Calculated properties

We ran GGA-PBE on tetragonal Hf2Ag (1 0 0) [I4/mmm] (8.0 Å thick layer) and found that its calculated band gap is 0.00 eV.
We ran HSE06@PBE on a sheet of ZnWO4 [C2/c] (2 layers) and found that its calculated band gap is 5.25 eV.
We ran HSE on tetragonal SnSSe (1 1 0) [I4_1md] (5.3 Å thick layer) and found that its calculated band gap is 1.63 eV. In experiments on SnSSe (alloy, P-3m1), the band gap is 1.59 eV (nanostructure, diffuse reflectance).
We ran r²SCAN on orthorhombic ordered CdS0.5Se0.5 (1 0 0) [Pmn2_1] (4.2 Å thick layer) and found that its calculated band gap is 2.39 eV.